| Crystal | Symmetry | System | measured | Functional | Volume [Å³/atom] |
|---|---|---|---|---|---|
| rhombohedral BiRbSTe | R3m, No. 160 | - | - | LDA | 31.7 |
| cubic Lu3MgO | Pm-3m, No. 221 | - | - | MACE-MPA-0 (machine-learned potential) | 21.5 |
| cubic TaAg3Se4 | P-43m, No. 215 | - | - | optB88-vdW | 30.9 |
| triclinic CsHSe | P-1, No. 2 | - | - | AM05 | 34.8 |
| trigonal ordered Mg0.25Hg0.25Zn0.5Te | P3m1, No. 156 | - | - | HSE | 31.8 |
| tetragonal Al2PtSrSi | I4mm, No. 107 | - | - | PET-OMAD-S (machine-learned potential) | 19.3 |
| orthorhombic Y2Se2Te | Immm, No. 71 | - | - | GGA-PBEsol | 30.9 |
| CdHgZn2Te4 | Cm | - | - | Stillinger-Weber (force field) | 31.0 |
| tetragonal ScLaSe2 | P4/mmm, No. 123 | - | - | GGA-PBEsol | 24.1 |
| orthorhombic RuSi (ruthenium monosilicide) | Pnma, No. 62 | - | - | GGA-PBEsol | 13.3 |
| Ag2O3 | Fdd2 | -2% biaxial strain in the (100) plane | unstrained Ag2O3 (Fdd2): volume 12.36 Å³/atom (diffraction) | r²SCAN | 12.2 |
| hexagonal ZnCaSi | P6_3/mmc, No. 194 | - | - | PET-OMAD-S (machine-learned potential) | 20.4 |